{"formula": "elemental sulfur (S)", "sg": "P3₂21, #154", "case": "-0.75% biaxial strain in the (0001) plane", "xc": "r2SCAN+D3(BJ)", "volume [Å³/atom]": 23.5, "lab value": "unstrained S (Fddd): volume 25.32 Å³/atom (diffraction)"}
{"formula": "K2NiF4-type distrontium stannate", "sg": "I4/mmm, #139", "case": "+1.2% biaxial strain in the (100) plane", "xc": "PBEsol", "volume [Å³/atom]": 15.1}
{"formula": "hafnium germanate (HfGeO₄)", "sg": "P4̄m2, #115", "xc": "MACE-MPA-0+D3(BJ) (machine-learned potential)", "volume [Å³/atom]": 10.5, "lab value": "HfGeO4 (I41/a): volume 10.34 Å³/atom (diffraction)"}
{"formula": "NaAgSe", "sg": "P4/nmm", "case": "-0.75% biaxial strain in the (001) plane", "xc": "r2SCAN", "volume [Å³/atom]": 21.4}